Computed values

compound & space group & case & theory & remark & result & lab value \\
\hline
2H-Si & - & -2.25% biaxial strain parallel to (0001), zero out-of-plane strain & modified Tersoff (force field) & - & softest optical mode frequency at q = 0 (negative if unstable) 187.7 cm⁻¹ & - \\
InAl2N3 & Cmc21 & - & PBE0@PBE & - & calculated band-gap energy 4.13 eV & - \\
Ga3AlAs3Sb & Cm & - & PBEsol & - & average volume per atom 24.2 Å³ per atom & - \\
BiAlO3 & R3m & biaxial ε_∥ = +1.2%, (0001) plane & PBEsol & - & calculated band-gap energy 2.39 eV & - \\
Co15In4Ge & P4/mmm & - & PBE & - & maximum site-projected spin moment 1.530 Bohr magnetons & - \\
PbBi2Te4 & I-4m2 & - & PBE & without LO-TO splitting & highest optical phonon frequency at Γ 100 cm⁻¹ & - \\
RuCu2Al6 & I4/mmm & +3% biaxial strain parallel to (001), zero out-of-plane strain & PET-OMAD-S (machine-learned potential) & - & ΔE vs. the undeformed cell 18.44 meV atom⁻¹; ⟨σ_∥⟩ (tension positive) 5.664 GPa & - \\
BaZrS3 & P63/mmc & - & PBEsol & without LO-TO splitting & highest optical phonon frequency at Γ 372 cm⁻¹ & - \\
Rb2MnTe2 & Ibam & biaxial ε_∥ = -2.25%, (001) plane & PET-OMat-S (machine-learned potential) & - & ΔE vs. the undeformed cell 4.467 meV atom⁻¹; ⟨σ_∥⟩ (tension positive) -0.825 GPa & - \\
RuCoAl2 & I4/mmm & +1% uniaxial deformation along [100] & PW91 & - & average volume per atom 12.8 Å³ per atom & - \\
HfGe2SiO8 & Pm & on the lattice of HfSn2SiO8 & PBEsol & - & hole effective mass (harmonic mean over directions) 1.683 m0 & - \\
Ge2BiSb3Te8 & - & atomically thin sheet, biaxial strain ε_∥ = +1.5% & r²SCAN & - & ΔE vs. the undeformed cell 3.275 meV atom⁻¹; mean in-plane 2D stress (positive = tensile) 1.609 N/m & - \\
Zn4S2SeTe & P1 & P1 site ordering, fraction of unlike pairs = 54% & PET-OMat-S (machine-learned potential) & - & average volume per atom 23.2 Å³ per atom & - \\
CdZnSe2 & P-4m2 & biaxial ε_∥ = +3%, (001) plane & LDA & - & calculated band-gap energy 0.51 eV & unstrained CdZnSe2 (alloy, F-43m): band gap = 2.1 eV (experimental value quoted from Adachi's 2009 compilation) \\
In2SbBi & P21/m & biaxial ε_∥ = +2.4%, (001) plane & PBEsol & - & electronic density of states near the Fermi level (within about 0.2 eV) 0.267 states/eV per atom; ⟨σ_∥⟩ (tension positive) 1.028 GPa & - \\
Cs2PbSnI6 & P4/m & - & PET-OMat-S (machine-learned potential) & without LO-TO splitting & highest optical phonon frequency at Γ 107 cm⁻¹ & - \\
BiSbO4 & Cmmm & - & vdW-DF-cx & - & average electron effective mass 0.37 m0 & - \\
Sn4S5Se3 & Cm & Cm site ordering, fraction of unlike pairs = 46% & r2SCAN+D3(BJ) & doubtful: it includes the strain energy of another functional's geometry & total energy with respect to the Cm configuration with 33% unlike-atom pairs -4.246 meV atom⁻¹ & - \\
CoCu & R-3m & -0.75% uniaxial deformation along [11-20] & MS2 & - & electronic density of states near the Fermi level (within about 0.2 eV) 0.462 states/eV per atom; avg. Fermi velocity v_F 5.780 10⁵ m/s; spin polarization ratio near the Fermi energy -32.77 %; maximum site-projected spin moment 1.811 Bohr magnetons & - \\
L12 LuAl3 & Pm-3m & +2% biaxial strain parallel to (001), zero out-of-plane strain & PBE & doubtful & avg. Fermi velocity v_F 6.589 10⁵ m/s & - \\
TlLi2CuS2 & P-6m2 & - & PET-OMAD-S (machine-learned potential) & - & E_form -0.30 eV atom⁻¹ & - \\
Mg4SnSiO8 & F-43m & -1.6% biaxial strain in the (001) plane & SevenNet-0 (machine-learned potential) & - & ΔE vs. the undeformed cell 3.889 meV atom⁻¹; ⟨σ_∥⟩ (tension positive) -3.734 GPa & - \\
Hg6S2SeTe3 & Cm & - & SevenNet-0 (machine-learned potential) & without LO-TO splitting & highest optical phonon frequency at Γ 221 cm⁻¹ & - \\
AlN & - & -1.2% uniaxial deformation along [0001] & PBE+D3(BJ) & - & ΔE vs. the undeformed cell 1.422 meV atom⁻¹; longitudinal stress in uniaxial tension (+) or compression (−) -3.618 GPa & - \\